{"formula": "Sc3AsTe3", "sg": "I4_132", "xc": "r2SCAN+rVV10", "average volume per atom [Å3/atom]": 26.4}
{"formula": "CaAs2O6", "sg": "P-31m", "xc": "HSE06", "average volume per atom [Å3/atom]": 11.5}
{"formula": "fcc Ca", "sg": "Fm-3m", "xc": "r2SCAN+rVV10", "average volume per atom [Å3/atom]": 42.7, "observed": "volume = 43.93 Å³/atom (298 K, diffraction)"}
{"formula": "kesterite Cu2CdGeSe4", "sg": "I-4", "xc": "r²SCAN", "average volume per atom [Å3/atom]": 23.2}
{"formula": "BaAg2MnV2O8", "sg": "P-3", "xc": "r2SCAN+rVV10", "average volume per atom [Å3/atom]": 13.6, "observed": "volume = 13.95 Å³/atom (diffraction)"}
{"formula": "Sc-Ru-Cu compound Sc2RuCu", "sg": "P4/mmm", "xc": "r2SCAN+rVV10", "average volume per atom [Å3/atom]": 16.5}
{"formula": "Nb-Mo compound Nb5Mo3", "sg": "P4/mmm", "xc": "r²SCAN", "average volume per atom [Å3/atom]": 17.0}
{"formula": "Ho-Zn-In compound HoZnIn", "sg": "P6_3/mmc", "xc": "r²SCAN", "average volume per atom [Å3/atom]": 22.1}
{"formula": "nickel copper silicide (Ni15CuSi24)", "sg": "P3m1", "xc": "r²SCAN", "average volume per atom [Å3/atom]": 12.9}
{"formula": "ZnWB4C16N16", "sg": "P-3m1", "xc": "r2SCAN+rVV10", "average volume per atom [Å3/atom]": 14.6}
{"formula": "langbeinite-type Cs2Mg2W3O12", "xc": "HSE06", "average volume per atom [Å3/atom]": 17.4, "observed": "volume = 16.94 Å³/atom (296 K, diffraction)"}
{"formula": "Ba16Zr3Ti12MoO48", "sg": "Cm", "xc": "r²SCAN", "average volume per atom [Å3/atom]": 13.4}
{"formula": "Co3Ga4(PO4)6", "sg": "P-1", "xc": "r2SCAN+U", "average volume per atom [Å3/atom]": 10.8}
{"formula": "Pt-Cu-Al compound Pt6Cu2Al", "sg": "P4_2/mnm", "xc": "r²SCAN", "average volume per atom [Å3/atom]": 14.2}
{"formula": "Lu2Ge2O7", "sg": "C2/m", "xc": "r²SCAN", "average volume per atom [Å3/atom]": 13.6, "observed": "Lu2Ge2O7 (P41212): volume = 12.57 Å³/atom (diffraction)"}
{"formula": "lanthanum zirconium oxide (La2ZrO5)", "sg": "Pnma", "xc": "r2SCAN+rVV10", "average volume per atom [Å3/atom]": 15.5}
{"formula": "lead manganese tungsten oxide (Pb2MnWO6)", "sg": "Fm-3m", "xc": "r2SCAN+U", "average volume per atom [Å3/atom]": 13.3}
{"formula": "Sb3Se2", "sg": "R-3m", "xc": "r2SCAN+rVV10", "average volume per atom [Å3/atom]": 27.7}
{"formula": "Ge2TeSe", "sg": "R-3m", "xc": "HSE06+D3", "average volume per atom [Å3/atom]": 23.0}
{"formula": "RbGeIO6", "sg": "P312", "xc": "HSE06", "average volume per atom [Å3/atom]": 15.7}
{"formula": "strontium zirconium fluoride (SrZrF6)", "sg": "Cmme", "xc": "r²SCAN", "average volume per atom [Å3/atom]": 13.8}
{"formula": "GaSiSe", "sg": "R-3m", "xc": "r²SCAN", "average volume per atom [Å3/atom]": 23.9}
{"formula": "YMo2Fe5Co5", "sg": "P-1", "xc": "r²SCAN", "average volume per atom [Å3/atom]": 13.3}
{"formula": "Gd2O2(SeO4)", "sg": "I-42m", "xc": "r²SCAN", "average volume per atom [Å3/atom]": 14.0}
{"formula": "monoclinic RbTaO3", "sg": "C2/m", "xc": "r2SCAN+rVV10", "average volume per atom [Å3/atom]": 16.4, "observed": "volume = 16.53 Å³/atom (diffraction)"}
{"formula": "cubic BaSnO3", "xc": "PBE0", "average volume per atom [Å3/atom]": 14.0, "observed": "volume = 13.87 Å³/atom (diffraction)"}
{"formula": "CdGeI4", "sg": "C2/m", "xc": "r2SCAN+rVV10", "average volume per atom [Å3/atom]": 35.7}
{"formula": "Pt-Ag compound Pt7Ag3", "sg": "Amm2", "xc": "MS2", "average volume per atom [Å3/atom]": 15.3}
{"formula": "niobium carbide (Nb5C2)", "sg": "C2/c", "xc": "LDA", "average volume per atom [Å3/atom]": 14.2}
{"formula": "Lu3B5O12", "sg": "Pmna", "xc": "HSE06", "average volume per atom [Å3/atom]": 9.1}
{"formula": "CoAsS", "sg": "P213", "xc": "r2SCAN+rVV10", "average volume per atom [Å3/atom]": 14.2, "observed": "CoAsS (Pca21): volume = 14.51 Å³/atom (diffraction)"}
{"formula": "yttrium gallium phosphide (Y2GaP)", "sg": "Cmcm", "xc": "HSE06", "average volume per atom [Å3/atom]": 23.5}